Calculated properties

Crystal	Symmetry	Case	Functional	Remark	Result	measured
monoclinic ScOI	C2/m	-1% equibiaxial strain in (100)	HSE06+D3	-	longest I bond length in the first coordination shell 4.383 Å; lattice strain perpendicular to the (100) planes 0.533 %	-
PtSSe	P3m1	-	rev-vdW-DF2	-	V/N 19.3 Å³ per atom	-
monoclinic SrAuO2	C2/m	-	r2SCAN0	-	calculated bandgap 3.97 eV	-
tetragonal ZnCoS2	P-4m2	with the lattice vectors of ZnCoSe2	HSE12s	-	highest spin moment of any atom 2.659 μB	-
tetragonal Zn2PbTe4	I-42m	-	r2SCAN	-	ΔE_f -0.33 eV per atom	-
HfZrSn2O8	Pm	-	PBEsol	-	electron effective mass m* 0.48 m_0	-
monoclinic PbMgSe2	Cm	-	HSE06	doubtful: it includes the strain energy of another functional's geometry	energy per atom referenced to the C2/m atomic arrangement -6.936 meV per atom	-
tetragonal Ag5Cu3	I4mm	-1% uniaxial strain parallel to [100]	HSE06	-	calculated bandgap 0.00 eV	-
orthorhombic CsTlCu2F4	I222	-	PBEsol	-	V/N 19.7 Å³ per atom	-
SbGaF6	R-3	-	SevenNet-l3i5 (machine-learned potential)	-	ΔE_f -2.49 eV per atom	-
PbMoF6	P312	-	OFR2	doubtful: it includes the strain energy of another functional's geometry	ΔE_f -2.38 eV per atom	-
Fe5Co2Pt	R3m	+4.5% biaxial strain in the (0001) plane, other dimensions held	PBEsol	-	mean NN distance 2.416 Å; minimum distance from Pt to its nearest neighbors 2.555 Å; longest Pt bond length in the first coordination shell 2.954 Å	-
1T-TaS2	P-3m1	-	rev-vdW-DF2	-	density of states N(E) averaged over approximately E_F ± 0.2 eV 0.490 states/eV per atom; Fermi-surface average of v_F 5.367 10⁵ m/s; G_Hill 36.75 GPa; modulus of elasticity (Hill average) 88.35 GPa; C11 176.8 GPa; C12 32.41 GPa	-
monoclinic MgCd2Zn3Te6	Cm	-	HSE06	-	calculated bandgap 1.87 eV	-
AlB6Sb7	R3	-	PBEsol	-	ΔE_f 0.38 eV per atom	-
ilmenite-type ZnSiO3	-	+2.4% uniaxial strain parallel to [0001]	SOGGA	-	electron effective mass m* 0.33 m_0	-
rhombohedral AlB3As4	R3m	+1% uniaxial strain parallel to [1-100]	HSE12	-	calculated lowest direct band-gap energy E_dir 1.858 eV	-
tetragonal Li2GeCl4	I4/mmm	-	SCAN	-	calculated lowest direct band-gap energy E_dir 1.538 eV	-
tetragonal Mg2CdZn2Se5	I-4m2	-	r2SCANh	-	calculated lowest direct band-gap energy E_dir 2.672 eV	-
tetragonal Hf4CrC2N3	I4mm	-	HSE06	not the ground state; doubtful	V/N 11.5 Å³ per atom	-
orthorhombic Mg2CdSnSe4	Pmmm	-	r2SCAN	-	crystallographic density D_x 5.349 g/cc; mean NN distance 2.810 Å	-
ReNiSn	F-43m	-	PBEsol	-	crystallographic density D_x 12.08 g/cc; mean NN distance 2.532 Å; unit cell dimension a 5.848 Å; mean distance d_avg of the 4 nearest atoms from the Re site 2.532 Å	-
trigonal PdCuIn2Bi4	P3m1	-	PET-OMat-S (machine-learned potential)	-	V/N 27.6 Å³ per atom	-
tetragonal FePt6Ni	P4/mmm	-	SCAN	doubtful	spin polarization near the Fermi level -14.41 %	-
orthorhombic Cu2CdSnSeTe3	Aem2	-	HSE06	-	calculated bandgap 0.63 eV	-
Pb4H6Cl10Si4	P-1	-	B3PW91	-	calculated bandgap 3.33 eV	-
tetragonal Pb2SnTi3O9	P4/mmm	under 2 GPa pressure	r2SCAN	-	V/N 12.0 Å³ per atom	-
tetragonal MgScAl6	P4/mmm	-	r2SCAN	-	unit cell dimension a 5.793 Å; crystallographic density D_x 2.793 g/cc; mean NN distance 2.889 Å	-
tetragonal TmMn2Ge2	I4/mmm	-	LDA+U	-	density of states N(E) averaged over approximately E_F ± 0.2 eV 1.155 states/eV per atom; spin polarization near the Fermi level -49.88 %; highest spin moment of any atom 1.865 μB	ordered moment = 6.63 μB (polycrystal, for Tm, 2 K, neutron powder diffraction)
cubic NbNi2	Fd-3m	+1.6% equibiaxial strain in (001)	PBEsol+DMFT	-	maximum PM-phase persistent d-shell moment 0.311 μB; max. d-shell μ_inst 1.784 μB; effective mass enhancement 1.370	-
MgCu5S5Se	P3m1	+1.5% biaxial strain in the (0001) plane	r2SCAN	-	density of states N(E) averaged over approximately E_F ± 0.4 eV 0.683 states/eV per atom; strain energy E_s 3.143 meV per atom; direction-averaged in-plane stress σ_ip (positive for tension) 1.856 GPa	-
HfGeN2O	Cc	-1.5% biaxial strain in the (001) plane	r2SCAN	-	V/N 16.7 Å³ per atom	-